DFT results

Within r²SCAN+rVV10, the nickel palladium oxide NiPdO4 (No. 10) is found to have an energy of formation of -0.66 eV per atom.

Within r²SCAN+U, CoO2H (R-3m) is found to have an energy of formation of -1.19 eV per atom.

Within DFT (PBE), CsSc4Ru2Te (P4/nmm) is found to have an energy of formation of -0.59 eV per atom.

Within DFT (PBEsol), ThRhSbP (No. 129) is found to have an energy of formation of -0.97 eV per atom.

the barium actinium zinc oxide BaAc2ZnO5 (No. 140) was studied in r2SCAN meta-GGA, where its energy of formation equals -3.01 eV per atom.

Within r2SCAN meta-GGA, the nickel bismuth arsenide Ni3Bi2As2 (No. 164) is found to have an energy of formation of -0.16 eV per atom.

Within DFT (PBE), the cesium lithium yttrium oxide Cs2Li3YO4 (No. 72) is found to have an energy of formation of -1.95 eV per atom.

KGdBr4 (P2/m) was studied in r²SCAN+rVV10, where its energy of formation equals -2.03 eV per atom.

1T-Gd2CCl2 (P-3m1) was studied in r²SCAN+rVV10, where its energy of formation equals -1.76 eV per atom.

Within r2SCAN meta-GGA, the Ir-Ga compound Ir2Ga9 (No. 7) is found to have an energy of formation of -0.31 eV per atom.

Within DFT (PBE), the silver cadmium telluride AgCd4Te5 (No. 44) is found to have an energy of formation of -0.34 eV per atom.

RbKSi2H6 (No. 6) was studied in DFT (PBE), where its energy of formation equals -0.13 eV per atom.

LiSbTeO6 (No. 149) was studied in r²SCAN+rVV10, where its energy of formation equals -1.50 eV per atom.

the potassium yttrium copper telluride KY2CuTe4 (No. 160) was studied in r²SCAN+rVV10, where its energy of formation equals -1.34 eV per atom.

the indium aluminum tungsten oxide InAlWO6 (No. 149) was studied in r²SCAN+rVV10, where its energy of formation equals -2.42 eV per atom.

LaLu7Ir8 (P4/mmm) was studied in r2SCAN meta-GGA, where its energy of formation equals -0.95 eV per atom.

Within r²SCAN+rVV10, Ca(OH)2 (No. 62) is found to have an energy of formation of -2.04 eV per atom. In the lab, Ca(OH)2 (P-3m1) shows a formation enthalpy of -986.09 kJ/mol (single crystal, 298.15 K, solution calorimetry).

Within DFT (PBE), C15 LaPt2 (No. 227) is found to have an energy of formation of -1.07 eV per atom.

Within rev-vdW-DF2, the lead zinc iodide Pb7ZnI16 (No. 12) is found to have an energy of formation of -0.60 eV per atom.

the neodymium scandium telluride NdScTe3 (No. 161) was studied in r2SCAN meta-GGA, where its energy of formation equals -1.51 eV per atom.

Within r2SCAN meta-GGA, LaIr2Ge2 (P4/nmm) is found to have an energy of formation of -0.87 eV per atom.

the Co-Pt-Cu-Al compound CoPt4CuAl2 (No. 38) was studied in r2SCAN meta-GGA, where its energy of formation equals -0.70 eV per atom.

Within DFT (PBE), hcp Re (No. 194) is found to have an energy of formation of 0.00 eV per atom.

the lanthanum yttrium aluminum oxide LaYAl2O6 (No. 26) was studied in r2SCAN meta-GGA, where its energy of formation equals -3.60 eV per atom.

Within BEEF-vdW, the Ce-Ni-Ga compound CeNiGa2 (No. 65) is found to have an energy of formation of -0.58 eV per atom.

the barium cadmium zinc fluoride BaCdZnF6 (No. 63) was studied in r2SCAN meta-GGA, where its energy of formation equals -3.06 eV per atom.

Within HSE06+D3, the beryllium aluminum telluride BeAl2Te4 (No. 82) is found to have an energy of formation of -0.48 eV per atom.

the mercury beryllium fluoride HgBe2F6 (No. 15) was studied in r²SCAN+rVV10, where its energy of formation equals -2.85 eV per atom.

alpha-ThSi2 was studied in DFT (PBE), where its energy of formation equals -0.61 eV per atom. As measured, ThSi2 (I41/amd) has a formation enthalpy of -167 kJ/mol, or -0.576 eV per atom (give or take 0.021, by direct synthesis calorimetry).

SiNI (No. 29) was studied in r²SCAN+D4, where its energy of formation equals -0.86 eV per atom.

Within r²SCAN+rVV10, KOH (No. 36) is found to have an energy of formation of -1.49 eV per atom. Measurements on KOH (P21/m) find a formation enthalpy of -424.7 kJ/mol (298 K).

Within r2SCAN meta-GGA, the yttrium iridium boride YIr2B2 (No. 70) is found to have an energy of formation of -0.84 eV per atom.